DFT-PBE run on BiCl3, sheet, +2.4% biaxial strain in its plane finished: ionization energy = 7.4 eV
PBE0 run on HfSnS4 (P3m1), +1% biaxial strain in the (0001) plane finished: calculated Eg (direct) = 3.324 eV
DFT-PBEsol run on AlPbS₂F (P4/mmm, no. 123), +6.75% shear strain between [001] and [100] (remark: doubtful) finished: wavenumber of the lowest-lying optical phonon at the Brillouin zone centre (negative if imaginary) = -58.23 cm-1
GFN1-xTB (tight binding) run on Ge₅Si (P3̄m1, no. 164) finished: bulk elastic modulus = 70 GPa
r2SCAN+rVV10 run on InB₃N₂P₂ (P3m1, no. 156) finished: DOS within ~0.2 eV of EF = 0.170 states/eV per atom
DFT-PBE run on PbPdAg₂O₄ (I4̄m2, no. 119) finished: calculated E_gap = 0.0 eV
DFT-PBE run on Ga₂BiN₃ (P3m1, no. 156), on the lattice of InGa2N3 finished: wavenumber of the lowest-lying optical phonon at the Brillouin zone centre (negative if imaginary) = -31.76 cm-1
MACE-MPA-0 (machine-learned potential) run on Hf₂SrBaO₆ (Fm3̄m, no. 225) finished: Hill shear modulus = 98.66 GPa, polycrystalline Young's modulus (Hill) = 246.1 GPa, C11 = 316.9 GPa, C12 = 84.77 GPa, C44 = 88.49 GPa, Voigt-Reuss-Hill Poisson ratio ν_VRH = 0.247
DFT (LDA) run on BP (R-3m) finished: bulk elastic modulus = 173 GPa; vs lab value: BP (zinc blende, F-43m): bulk modulus = 173 GPa (elastic measurements)
DFT-r2SCAN run on hcp Sc finished: wavenumber of the lowest-lying optical phonon at the Brillouin zone centre (negative if imaginary) = 129.2 cm-1
DFT-r2SCAN run on B₆NP₂As₃ (P3m1, no. 156) finished: DOS within ~0.4 eV of EF = 0.027 states/eV per atom
DFT-r2SCAN run on Bi₂AlZnCu (Pmmm, no. 47) finished: total density of states (TDOS) at EF = 0.414 states/eV per atom